{"formula": "IrMoNbRu", "sg": "Pmmm", "xc": "SCAN", "average DOS within approximately ±0.2 eV of the Fermi level [states/eV per atom]": 0.935, "mean Fermi velocity ⟨vF⟩ [10⁵ m/s]": 5.488}
{"formula": "Mo2SbP", "sg": "Pmn21", "xc": "PBEsol", "average DOS within approximately ±0.2 eV of the Fermi level [states/eV per atom]": 0.571, "GH [GPa]": 75.31, "Hill Young's modulus EH [GPa]": 198.4, "VRH Poisson's ratio": 0.317, "polycrystalline P-wave velocity [km/s]": 5.715, "vt (polycrystal) [km/s]": 2.957}
{"formula": "Al2SnTe", "sg": "I-42d", "xc": "PET-MAD-S 1.6 (machine-learned potential)", "average volume per atom [Å³ per atom]": 30.2}
{"formula": "La2LiO2S4Ta", "sg": "P1", "xc": "PBEsol", "remark": "without LO-TO splitting", "highest Γ-point phonon frequency [cm⁻¹]": 658}
{"formula": "AlB2Ga2P5", "sg": "R3m", "xc": "PBEsol", "average volume per atom [Å³ per atom]": 16.6}
{"formula": "CuSbSn2", "sg": "R3m", "xc": "PBEsol", "remark": "doubtful", "mean Fermi velocity ⟨vF⟩ [10⁵ m/s]": 8.636}
{"formula": "antiperovskite OSnSr3", "case": "+0.8% [001] uniaxial strain", "xc": "PBEsol+D3", "strain-induced change in total energy [meV/atom]": 0.501, "σ (uniaxial, tension positive) [GPa]": 0.767}
{"formula": "sodium metaborate (NaBO2)", "sg": "Cmc2_1", "case": "+3% [010] uniaxial strain", "xc": "vdW-DF3-opt2", "remark": "doubtful: it relaxed to a cell whose proportions differ from the given one's by over 8%", "average volume per atom [Å³ per atom]": 12.7, "experimental value": "unstrained NaBO2 (R-3c): volume = 11.08 Å³/atom (diffraction)"}
{"formula": "CSY2", "sg": "R3m", "case": "under biaxial strain of -2.25% in the (11-20) plane, other dimensions fixed", "xc": "PBEsol0", "computed band gap Eg [eV]": 1.56}
{"formula": "Hf6NiSb2", "sg": "P-62m", "xc": "PBEsol", "E_form [eV/atom]": -0.54}
{"formula": "methane (CH4)", "sg": "I-43m", "case": "at 2 GPa", "xc": "r2SCAN+D3(BJ)", "computed band gap Eg [eV]": 8.85}
{"formula": "Co2Ni2Pd", "sg": "C2/m", "xc": "SevenNet-0 (machine-learned potential)", "lowest zone-center optical phonon frequency (negative if imaginary) [cm⁻¹]": 141.4}
{"formula": "Cs4PbSb4Sn3", "sg": "P3m1", "xc": "r2SCAN", "lowest zone-center optical phonon frequency (negative if imaginary) [cm⁻¹]": 32.61}
{"formula": "O6TaVZn", "sg": "P1", "case": "+3% equibiaxial strain in (001)", "xc": "HSE12", "computed band gap Eg [eV]": 4.52}
{"formula": "AlBCd4Ir4", "sg": "C2/m", "case": "using the Ir4In4AlB cell parameters", "xc": "r2SCAN", "⟨dNN⟩ [angstrom]": 2.415, "Cd-site bond length averaged over the 9 nearest neighbours [angstrom]": 2.923}
{"formula": "AgBrF4Na4", "sg": "Cm", "xc": "HSE06", "remark": "doubtful", "hole effective mass (harmonic mean over directions) [m₀]": 2.664}